{"formula": "monoclinic La₁₂AgAu₂Zn₆Al₃", "sg": "C2, No. 5", "xc": "HSE06", "theoretical band-gap energy [eV]": 0.00}
{"formula": "orthorhombic Nb₃W₆Ta₂Mo", "sg": "Immm, No. 71", "xc": "HISS", "theoretical band-gap energy [eV]": 0.00}
{"formula": "(1 0 1) tetragonal Zr₂N₂O surface", "sg": "I4/mmm, No. 139", "case": "11.3 Å thick film", "xc": "HSE06", "theoretical band-gap energy [eV]": 3.10}
{"formula": "Y2PtTe", "case": "(11-20) film, about 10 Å thick (on the ordered crystal's own axes), with Pd for the outermost Pt", "xc": "HSE06", "theoretical band-gap energy [eV]": 0.00}
{"formula": "monoclinic BiSbS₃", "sg": "C2/m, No. 12", "xc": "HSE06+D3", "theoretical band-gap energy [eV]": 1.60}
{"formula": "trigonal CaSnTeO₆", "sg": "P312, No. 149", "xc": "HISS", "theoretical band-gap energy [eV]": 5.72}
{"formula": "monoclinic AuPS₂", "sg": "Pm, No. 6", "case": "2D sheet, 3-layer slab", "xc": "HSEsol", "theoretical band-gap energy [eV]": 1.23}
{"formula": "rhombohedral Ni₆Zn₈Ga", "sg": "R3̄, No. 148", "xc": "r2SCAN", "theoretical band-gap energy [eV]": 0.00}
{"formula": "(1 0 0) tetragonal Sc₃Pd₂ surface", "sg": "P4/mbm, No. 127", "case": "3.6 Å thick film", "xc": "BLYP", "theoretical band-gap energy [eV]": 0.00}
{"formula": "PdAg", "sg": "P-6m2", "xc": "HSE06", "theoretical band-gap energy [eV]": 0.00}
{"formula": "(112̄0) rhombohedral YPt₂Al surface", "sg": "R3̄m, No. 166", "case": "6.5 Å thick film", "xc": "HSEsol", "theoretical band-gap energy [eV]": 0.00}
{"formula": "(1 0 0) tetragonal Mn₂Fe₅Al surface", "sg": "I4/mmm, No. 139", "case": "7.7 Å thick film", "xc": "HSE06", "theoretical band-gap energy [eV]": 0.00}
{"formula": "Ru4Au5", "sg": "I4/mmm", "xc": "TM", "theoretical band-gap energy [eV]": 0.00}
{"formula": "Mg2GeO4", "sg": "Pbam", "xc": "HSE06", "theoretical band-gap energy [eV]": 5.41, "lab value": "Mg2GeO4 (spinel, Fd-3m): optical gap 5.1 eV (film, spectroscopic ellipsometry)"}
{"formula": "orthorhombic TiTaNi₂Al₂Si₂", "sg": "Pmm2, No. 25", "xc": "r2SCAN", "theoretical band-gap energy [eV]": 0.00}
{"formula": "(0 1 0) orthorhombic ordered SnS₀.₅Te₀.₅ surface", "sg": "Pmc2₁, No. 26", "case": "9.2 Å thick film", "xc": "HSE06", "remark": "doubtful: the cells may differ in a second way, such as a distortion that only some of them made, so their differences needn't come from the stated change", "theoretical band-gap energy [eV]": 1.22}
{"formula": "triclinic Au₃Sn₂Sb₂", "sg": "P1̄, No. 2", "xc": "OFR2", "theoretical band-gap energy [eV]": 0.00}
{"formula": "(1 1 0) orthorhombic LiSb₃O₄Cl₂ surface", "sg": "Amm2, No. 38", "case": "7.5 Å thick film", "xc": "HISS", "theoretical band-gap energy [eV]": 4.15}
{"formula": "orthorhombic SmScO₃", "sg": "Pnma, No. 62", "xc": "HSE06", "theoretical band-gap energy [eV]": 4.17, "lab value": "SmScO3 (Pnma): optical gap 5.55 eV (from extrapolating the direct absorption edge, at an unstated temperature, by spectroscopic ellipsometry, on a film)"}
{"formula": "monoclinic RhTeCl", "sg": "C2/m, No. 12", "case": "2D sheet, 1-layer", "xc": "LDA", "theoretical band-gap energy [eV]": 1.00, "lab value": "bulk RhTeCl (C2/m): band gap 0.7 eV (295 K, transmission EELS excitation onset)"}
{"formula": "BiPS", "sg": "P1", "xc": "GW (G0W0 from r2SCAN)", "remark": "doubtful: the cells may differ in a second way, such as a distortion that only some of them made, so their differences needn't come from the stated change", "theoretical band-gap energy [eV]": 0.91}
{"formula": "tetragonal Rb₂PBr₅", "sg": "I4mm, No. 107", "xc": "HSE06", "theoretical band-gap energy [eV]": 3.10}
{"formula": "monoclinic CsMgTlTe₂", "sg": "C2/m, No. 12", "xc": "PBEsol+D3(BJ)", "theoretical band-gap energy [eV]": 1.44}
{"formula": "Sr₂Zn₆Ga₃", "case": "thin film exposing the (101̄0) face, thickness ≈ 13 Å, indices referred to the ordered cell", "xc": "HSE06", "theoretical band-gap energy [eV]": 0.00}
{"formula": "(1 0 1) tetragonal Sr₂SbBr surface", "sg": "I4₁/amd, No. 141", "case": "11.6 Å thick film", "xc": "HSE06", "theoretical band-gap energy [eV]": 1.78}
{"formula": "(112̄0) rhombohedral ordered In₀.₅Al₀.₅Se surface", "sg": "R3m, No. 160", "case": "3.7 Å thick film", "xc": "HSE06", "theoretical band-gap energy [eV]": 1.43}
{"formula": "monoclinic SnZnS₂", "sg": "Cm, No. 8", "case": "2D sheet, 3-layer slab", "xc": "HSE06+D3", "theoretical band-gap energy [eV]": 2.34}
{"formula": "hexagonal ordered Mg₂PtIn₀.₅Al₀.₅", "sg": "P6̄m2, No. 187", "xc": "HSEsol", "theoretical band-gap energy [eV]": 0.00}
{"formula": "Ti3Cu", "sg": "P4/mmm", "case": "(110) surface, 4.0 Å film", "xc": "r2SCAN+rVV10", "theoretical band-gap energy [eV]": 0.00}
{"formula": "2H-AuAlO₂", "xc": "HLE17", "theoretical band-gap energy [eV]": 1.27}
{"formula": "(0 1 0) monoclinic PdTeSe surface", "sg": "P2₁/m, No. 11", "case": "11.7 Å thick film", "xc": "HSE06", "theoretical band-gap energy [eV]": 0.00}
{"formula": "tetragonal AgCuAl₂Se₄", "sg": "I4̄2m, No. 121", "xc": "MS0", "theoretical band-gap energy [eV]": 1.12}